When PbCuO2 [P4/nmm] is calculated with r2SCAN+rVV10, the compression modulus is 65 GPa. We ran GGA-PBE on LiBeN [#62] and found that its compression modulus is 145 GPa. We ran r²SCAN on Ca2PF [#59] and found that its V/N is 21 Å^3/atom. When Mg2SiS4 [#31] is calculated with r²SCAN, the calculated minimum direct band gap is 4.02 eV. We ran r²SCAN on Hf8Fe11Co4Zn [C2/m] and found that its magnetic moment per atom is 1.0 μB per atom. When ScSCl [#59] is calculated with GGA-PBE, the ΔHf is -2.1 eV atom⁻¹. We ran r²SCAN on Ba3NiGe5 [#155] and found that its V/N is 27 Å^3/atom. We ran r2SCAN+U on Na2NiMn4Cl13 [P-1] (remark: the magnetic order is undecided) and found that its magnetic moment per atom is 0.6 μB per atom. We ran HSE on Sr4PbO5 [#12] and found that its calculated minimum direct band gap is 3.90 eV. We ran r2SCANh on BaAl4S7 [#31] and found that its V/N is 23 Å^3/atom. In the lab, it shows a volume of 22.61 Å³/atom (293 K, diffraction). We ran r²SCAN on Hf2BeAl3 [P63/mmc] and found that its G is 107.3 GPa and its Young's modulus E is 252 GPa. We ran r2SCAN+U on Fe2O(PO4) [I41md] and found that its mass per unit volume is 4.11 g/cm^3. When Fe2O(PO4) (α, Pnma) is measured, the density is 4.039 g/cm³ (single crystal).